Simulation summary

Crystal  Symmetry  Case  Functional  Remark  Magnetic moment per atom [Bohr magnetons per atom]  measured
Cr3MoFe2  Amm2, No. 38  -  r2SCAN  doubtful  0.90  -
(11-20)-oriented SrCoNi2 surface  R-3m, No. 166  film 6.0 angstroms in thickness  PBEsol  -  0.62  -
FePd3  I4/mmm, No. 139  -  PBEsol  -  1.00  FePd3 (Pm-3m): saturation moment per atom = 1.09 μB (experimental moment per formula unit)
MnFe2Pt2Ni  P4/mmm  -  PBEsol  not the ground state  1.77  -
(001)-oriented V2TiO5 surface  Cmcm, No. 63  film 14.6 angstroms in thickness  r2SCAN  -  0.50  -
SrMnTeO6  P312  (11-20) surface, 10.2 Å film  BEEF-vdW  -  0.33  -
(110)-oriented Ag2PdCoF6 surface  P-1, No. 2  film 6.4 angstroms in thickness  PBEsol  -  0.30  -
TiMnS4  C2/m, No. 12  -  rVV10  -  0.49  -
rhombohedral La2CoMnO6  -  -  HSE06  -  0.60  La2CoMnO6 (P21/c): saturation moment per atom = 0.568 μB (powder, 5 K, vibrating-sample magnetometry at 5 T)
Fe3Al2Si  P63/mmc, No. 194  -  r2SCAN  -  0.89  -
HfVSe3Te  Cm, No. 8  atomically thin sheet, layer count 2  MS-PBEl  -  0.23  -
NaLiCuF6  P312, No. 149  -  HSE03  -  0.11  -